Simulation summary

With rSCAN, we obtain for CuRu2Ti3 (I4/mmm, no. 139) (I4/mmm atomic arrangement with 67% mixed pairs) a density of electronic states g(E) within roughly 0.4 eV on either side of the Fermi level of 0.649 states/eV per atom.
Experimentally, VFeO4 (Cmcm) has a volume of 11.86 Å³/atom (diffraction). Calculations on wolframite-type VFeO4 (P2/c, no. 13) with r2SCAN meta-GGA yield a volume per atom of 9.9 Å^3/atom.
Calculations on PtPd2Y3Li3Si3 (Imm2, no. 44) with revTPSS (remark: doubtful: it includes the strain energy of another functional's geometry) yield an E_form of -0.75 eV/atom.
Calculations on PdPtGe2 (Pmn21, no. 31) with PET-OMat-S (machine-learned potential) yield a volume per atom of 16.8 Å^3/atom.
With WC, we obtain for Bi2Sr2BaO6 (I4/mmm, no. 139) a hole effective mass m_h* harmonically averaged over directions of 0.247 m_e.
With HSE06 hybrid DFT, we obtain for MoTi3C3N (R3m, no. 160) (biaxial ε_∥ = -2.25%, (10-10) plane) a density of electronic states g(E) within roughly 0.2 eV on either side of the Fermi level of 0.280 states/eV per atom.
In experiments on unstrained Bi2O2Te (tetragonal layered, I4/mmm), a = 3.98, c = 12.7 Å. Calculations on Bi2O2Te (I4/mmm, no. 139) (under uniaxial strain of +0.5% in the [110] direction) with HSE06 hybrid DFT yield a length of lattice vector a of 3.979 Å, a c-axis length of 12.70 Å, a ρ of 9.543 g cm⁻³, a ⟨d_NN⟩ of 2.550 Å, a shortest O–neighbor distance in the first coordination shell of 2.333 Å and a distance from oxygen to the furthest atom in its first coordination sphere of 2.333 Å.
With HSE06+D3, we obtain for ordered BCl1.5I1.5 (P-6, no. 174) (under an applied pressure of 1 GPa) a volume change of -16.64 %.